Compound & Space group & Case & lab value & Method & Remark & Result \\
\hline
Li₃O₄Ta & I-43m, cubic & - & Li3O4Ta (alloy, Fm-3m): band gap 4.65 eV & GW (G₀W₀@r²SCAN) & - & theoretical bandgap 7.0 eV \\
ordered Hf₀.₂₅Ti₀.₇₅Se₂ & C2/m, monoclinic & (001)-plane biaxial strain: +1.5%, cell clamped out of plane & - & DFT-r2SCAN & doubtful: the average over energy may be far from the value at the Fermi level itself, and can even change the other way & density of states within about 0.4 eV of the Fermi energy 0.199 states/eV per atom \\
Zr6Co4AgAu & I4/mmm & - & - & EAM (force field) & - & atomic volume 18 A^3/atom \\
I₂La₂Pb & R-3m, rhombohedral & biaxial ε∥ = -0.5%, (001) plane & - & GW (G₀W₀@r²SCAN) & - & strong-absorption onset (α = 10 μm⁻¹) 0.906 eV; reflectance at 589 nm 24.76 %; refractive index at 589 nm 2.480; absorption index k at 589 nm 1.037; refractive index at 193 nm 1.627; absorption index k at 193 nm 1.770 \\
AsFHfO₄ & C2/m, monoclinic & - & - & DFT-r2SCAN & - & theoretical min. direct gap 5.363 eV \\
Lu2Fe2O3Se2 & I4/mmm & - & - & DFT-r2SCAN & doubtful & E_f -2.2 eV/atom \\
Ir₂LaZn₂ & I4/mmm, tetragonal & - & - & DFT-HSE06 & - & elastic stiffness c33 187.5 GPa; elastic stiffness c44 21.78 GPa; Poisson's ratio from the Hill-averaged bulk and shear moduli 0.361; aggregate compressional wave velocity VP 3.765 km s⁻¹; transverse wave speed cT in a polycrystalline solid 1.755 km s⁻¹; Debye temperature from elastic wave velocities 221.7 K \\
AlAuS₂ & P4₂/m, tetragonal & - & - & DFT-PBEsol & doubtful: it relaxed to a cell whose proportions differ from the given one's by over 8% & min. optical phonon freq. at Γ (imag. as negative) 49.34 cm^-1; direction-averaged optical dielectric constant 4.896; isotropically averaged refractive index n(λ → ∞) 2.213; linear birefringence (e-ray index minus o-ray index) 0.051 \\
BeMgO2 & I-42d & - & - & RPA@r²SCAN & doubtful: it includes the strain energy of another functional's geometry & E_f -2.9 eV/atom \\
ClSe₂ & C2/m, monoclinic & - & - & r²SCAN+D3(BJ) & - & E_f -0.2 eV/atom \\
As₅In₆P & C222, orthorhombic & biaxial ε∥ = +3%, (100) plane & - & DFT-PBEsol & - & atomic volume 28 A^3/atom \\
Zr5SSe9 & P3m1 & -3% biaxial strain in the (0001) plane, other dimensions held & - & HSE06+D3 & - & average nearest-neighbor distance 2.642 Å; shortest Zr–neighbor distance in the first coordination shell 2.540 Å; longest center-to-vertex distance in the Zr coordination polyhedron 2.670 Å \\